We ran r2SCAN on Ta$_{3}$NbV$_{8}$ in P3m1, no. 156 and found that its EFG tensor eigenvalue V$_{zz}$ for Nb is 2.42 ×10²¹ V/m², its asymmetry parameter η of the Nb EFG tensor is 0.00, its absolute value of the nuclear quadrupole coupling constant of niobium is 18.8 MHz and its highest Nb NQR frequency is 3.13 MHz. We ran r2SCAN on ScCo in Cmcm and found that its volume is 17 Å³ per atom. Measurements on ScCo (Pm-3m) find a volume of 15.55 Å³/atom (diffraction). When Eu$_{2}$Co$_{3}$O$_{8}$ in C2/m, no. 12 is calculated with r2SCAN+U, the average Bader charge of Eu is 2.06 e, the average Bader charge of Co is 1.58 e and the average Bader charge of O is -1.11 e. We ran r2SCAN on In$_{6}$AsO$_{12}$ in R$\bar{3}$, no. 148 and found that its volume magnetization μ$_{0M}$ is 0.051 T and its spin polarization at E$_{F}$ is -95 %. We ran r2SCAN+rVV10 on Tl3La2CeTe6 in C2/m and found that its normalized first moment of the occupied Te 5p projected density of states about the VBM is -2.11 eV. We ran r2SCAN on BaLaNi$_{4}$Si$_{2}$ in P$\bar{6}$m2, no. 187 and found that its absolute value of the nuclear quadrupole coupling constant of lanthanum is 87.4 MHz, its highest La NQR frequency is 18.7 MHz, its EFG tensor eigenvalue V$_{zz}$ for Si is 4.07 ×10²¹ V/m² and its asymmetry parameter η of the Si EFG tensor is 0.00. When SrCaPt$_{2}$Zn in Imm2, no. 44 is calculated with r2SCAN, the real permittivity ε′ at 633 nm is -0.72 and the imaginary part of the relative permittivity at 633 nm is 9.7. When Ca2Mg3Au2Al in Cm is calculated with r2SCAN, the bulk resistivity times mean free path along the axis where the product is largest is 24.0 ×10⁻¹⁶ Ω m². When FrGaH$_{3}$ in C2/m, no. 12 is calculated with r2SCAN shifted to the HSE06 gap, the direct optical absorption onset E$_{onset}$ at 1 μm⁻¹ is 3.86 eV, the calculated absorption threshold measured from the band-gap energy is 0.11 eV, the direct optical absorption onset E$_{onset}$ at 10 μm⁻¹ is 4.51 eV, the linear absorption coefficient (direct transitions, 589 nm) is 0.00 per μm and the η$_{max}$ of an ideal 0.5 μm thick solar cell (direct transitions only) is 0.1 %. We ran r2SCAN+U on NaCoPaO$_{4}$ in Imma, no. 74 and found that its absolute value of the spin moment μ$_{S}$ at the Co site (SOC included) is 2.63 μB. When Ir$_{3}$Se$_{8}$ in R$\bar{3}$, no. 148 is calculated with r2SCAN, the G is 62.9 GPa, the Young's modulus E is 155 GPa, the Poisson's ratio (μ) is 0.23, the density ρ is 9.21 g/cm3, the bulk modulus is 96.4 GPa and the universal anisotropy index A^U is 0.50. We ran r2SCAN on CaLa2Al9 in R-3m and found that its real permittivity ε′ at 633 nm is -12 and its imaginary part of the relative permittivity at 633 nm is 29. We ran r2SCAN + SOC on C$_{10}$H$_{8}$N$_{2}$O$_{5}$ in Ima2, no. 46 and found that its valence-band spin splitting Δ$_{v}$ is 0.00 meV and its conduction band spin-splitting energy is 0.00 meV. When MnIr$_{5}$Ga$_{4}$ in P4/mmm, no. 123 is calculated with r2SCAN, the DOS at E$_{F}$ with SOC is 0.17 per eV per atom. We ran r2SCAN on UNiGa in P$\bar{6}$2m, no. 189 and found that its absolute value of the spin moment μ$_{S}$ at the U site (SOC included) is 1.76 μB. When Tm$_{2}$GeI$_{2}$ in R$\bar{3}$m, no. 166 is calculated with r2SCAN+rVV10, the electron effective mass in the ab plane is 0.24 m_0 and the m$_{e}$*[001] is 9.5 m_0.